Calculated properties

With r²SCAN+rVV10, we obtain for 1T-titanium ditelluride a mean atomic volume of 27 Å³/atom. In experiments on it, the volume is 26.76 Å³/atom (diffraction). Calculations on PbSb2O6-type strontium metaantimonate with DFT (PBE) yield a calculated density of 5.231 g/cc, an average nearest-neighbor distance of 2.084 Å, a unit cell dimension a of 5.353 Å, a unit-cell parameter c of 5.464 Å and a mean distance d_avg of the 6 nearest atoms from the Sr site of 2.580 Å. As measured, it has a = 5.272, c = 5.366 Å (294 K, diffraction). Calculations on NiAs-type SnPt [No. 194] (-2% uniaxial deformation along [11-20]) with MACE-MPA-0 (machine-learned potential) yield a mean atomic volume of 21 Å³/atom. Experiment gives unstrained SnPt (P63/mmc) a volume of 19.81 Å³/atom (diffraction). With hybrid DFT (HSE06), we obtain for Ga2AsBi [No. 115] ((110) plane strained biaxially by -1.5%) a calculated smallest direct gap of 0.208 eV. With DFT (r2SCAN), we obtain for Ge3C [No. 156] (+1.6% biaxial strain parallel to (0001), zero out-of-plane strain) a density of states within about 0.2 eV of the Fermi energy of 0.120 states/eV per atom, a strain energy per atom of 6.179 meV/atom and a half-trace of the in-plane stress tensor (compression negative) of 3.510 GPa. With DFT-LDA, we obtain for tetragonal stannous fluoride an electron band mass of 0.65 m₀. Calculations on silica [No. 141] with DFT (PBE) (remark: doubtful: it includes the strain energy of another functional's geometry) yield a relative total energy (P3221 phase taken as zero) of 233.0 meV/atom. With mBJ, we obtain for CdAu4Cs2S4 [No. 72] a calculated electronic band gap of 3.1 eV. With DFT (r2SCAN), we obtain for NiPdGeSi [No. 99] (remark: doubtful: it includes the strain energy of another functional's geometry) a heat of formation of -0.3 eV atom⁻¹. Calculations on ScLaS3 [No. 62] ((010) plane strained biaxially by -1.5%) with PET-MAD-S 1.6 (machine-learned potential) yield a strain energy per atom of 4.525 meV/atom and a half-trace of the in-plane stress tensor (compression negative) of -2.139 GPa. Calculations on Co9MoTa2 [No. 166] (-0.8% uniaxial deformation along [0001]) with PET-OMat-S (machine-learned potential) yield a strain energy per atom of 0.851 meV/atom and a uniaxial tensile stress (negative in compression) of -2.934 GPa. Calculations on HgSnSeTe [No. 25] (+4.5% uniaxial deformation along [010]) with PBE+D3(BJ) yield a density of states within about 0.2 eV of the Fermi energy of 0.267 states/eV per atom, a mean magnitude of the group velocity on the Fermi surface of 7.362 10⁵ m/s and a uniaxial tensile stress (negative in compression) of 3.329 GPa.